Computed values

## rhombohedral Ag1 Li1 Nb2 O6 (R32), [0001] axis strained uniaxially by +2%
PBE results
mean atomic volume: 11.9 Å³/atom

## ZB InP, [111] axis strained uniaxially by -1%
PET-MAD-S 1.6+D3(BJ) (machine-learned potential) results
mean atomic volume: 25.2 Å³/atom
measured: unstrained InP (F-43m): volume 25.27 Å³/atom (diffraction)

## tetragonal Mn1 S4 Sr2 (I4/mmm), +3.6% biaxial strain parallel to (001)
PET-OMat-S (machine-learned potential) results
mean atomic volume: 24.0 Å³/atom

## tetragonal Ag1 Ga1 O2 (P4/mmm)
LDA results
mean atomic volume: 12.2 Å³/atom
measured: Ag1 Ga1 O2 (Pna21): volume 13.59 Å³/atom (293 K, diffraction)

## hexagonal Al1 As6 B5 (P-62m)
GFN1-xTB (tight binding) results
mean atomic volume: 17.5 Å³/atom

## rhombohedral Bi1 K1 O2 (R-3m)
MACE-MPA-0 (machine-learned potential) results
mean atomic volume: 18.2 Å³/atom
measured: Bi1 K1 O2 (C2/c): volume 18.92 Å³/atom (diffraction)

## cubic Mg (Im-3m)
PBEsol results
mean atomic volume: 22.5 Å³/atom
measured: Mg (P63/mmc): volume 23.79 Å³/atom (diffraction)

## tetragonal Hf1 O8 V1 Zr2 (P-4m2)
PET-OMat-S (machine-learned potential) results
mean atomic volume: 11.0 Å³/atom

## 10H-SiC (P3m1), [1-100] axis strained uniaxially by +3.6%
PBE results
mean atomic volume: 10.8 Å³/atom
measured: unstrained SiC (P3m1): volume 10.34 Å³/atom (diffraction)

## W5Ge3 (P63/mcm), -0.5% biaxial strain in the (10-10) plane
SevenNet-0 (machine-learned potential) results
mean atomic volume: 15.7 Å³/atom

## trigonal Hf1 S5 Se1 Sn2 (P3m1)
PBE+D3(BJ) results
mean atomic volume: 22.7 Å³/atom

## HfZrTi2W8 (P3m1)
PET-MAD-S 1.6 (machine-learned potential) results
mean atomic volume: 17.7 Å³/atom

## orthorhombic Al1 In3 N2 Sb2 (Cmm2), at 3 gigapascals
PBEsol results
mean atomic volume: 20.9 Å³/atom

## trigonal Mo1 N2 Nb1 (P-3m1)
PBE results
mean atomic volume: 10.5 Å³/atom

## AuIn2Sn2Sb (R3m), -1.2% biaxial strain in the (0001) plane
r²SCAN results
mean atomic volume: 27.3 Å³/atom

## rhombohedral In1 N5 Sc4 (R-3m), +1.5% biaxial strain parallel to (0001)
PBEsol results
mean atomic volume: 11.7 Å³/atom

## tetragonal Nd2 O2 Sb1 (I4/mmm)
PET-OMat-S (machine-learned potential) results
mean atomic volume: 22.1 Å³/atom

## Sr6MnNb2O12 (C2/m)
PBE+U results
mean atomic volume: 15.2 Å³/atom

## TiVO4 (Pmmm), -1.5% biaxial strain in the (001) plane
CHGNet 0.3.0 (machine-learned potential) results
mean atomic volume: 10.3 Å³/atom

## monoclinic As7 In8 P1 (Pm)
PBE results
mean atomic volume: 29.2 Å³/atom

## rhombohedral C1 Hf1 N1 Ti1 (R3m), [0001] axis strained uniaxially by +1.5%
PET-OMAD-S (machine-learned potential) results
mean atomic volume: 10.8 Å³/atom

## monoclinic In4 P1 Sb3 (Cm), +0.8% biaxial strain parallel to (010)
PBEsol results
mean atomic volume: 32.5 Å³/atom

## orthorhombic Hf1 Si4 Ta2 Ti1 (Pmmm), at 20 gigapascals
PBEsol results
mean atomic volume: 14.0 Å³/atom

## orthorhombic Cd1 Pb1 Ti2 (Pmmm), +1.5% biaxial strain parallel to (001)
WC results
mean atomic volume: 19.6 Å³/atom